Computed values

compound	symmetry	system	functional	remark	computed bandgap energy [eV]	lab value
Sr₂LaNbO₆	C2/m, #12	-	LDA	-	3.17	-
MnAlGe (manganese aluminum germanide)	Pnma, #62	-	HSE06	-	1.69	MnAlGe (P4/nmm): band gap = 0 eV (metallic, no gap)
Cs2YAgBr6	Fm-3m	-	WC	-	3.01	-
KSrBi	F4̄3m, #216	-	DD-RSH-CAM	-	1.45	-
MgPbPAs	I2₁2₁2₁, #24	-	LDA	-	0.16	-
In₂Al₂AsSb₃	R3m, #160	-	HISS+SOC	-	0.39	-
TaV₂N	C2/m, #12	-	LDA	-	0.00	-
LaCu₃Al₂	P6/mmm, #191	-	rev-vdW-DF2	-	0.00	-
Ca₃Al₂As₄	C2/c, #15	+1.2% equibiaxial strain in (010)	r²SCAN	-	1.49	-
Al₄S₄TeSe	Cm, #8	-1.5% equibiaxial strain in (100)	HSEsol	-	1.39	-
Sc₂InN₃	C2/c, #15	-	evGW0@r2SCAN	-	2.51	-
Ti₆PtAg	Pm3̄, #200	-	r²SCAN	-	0.00	-
In₆TeS₁₂	R3̄, #148	-	HSE06	doubtful: it relaxed to a cell whose proportions differ from the given one's by over 8%	0.64	-
BiInO₃ (bismuth indate)	R3̄, #148	-	evGW0@r2SCAN	-	2.71	-
ZrZn2Ge	I4/mmm	-	r²SCAN	-	0.00	-
SiC (silicon carbide)	P4₂/mnm, #136	uniaxial [100] strain of -3%	HSE06	-	2.98	unstrained SiC (6H, P63mc): band gap = 3.02 eV (indirect)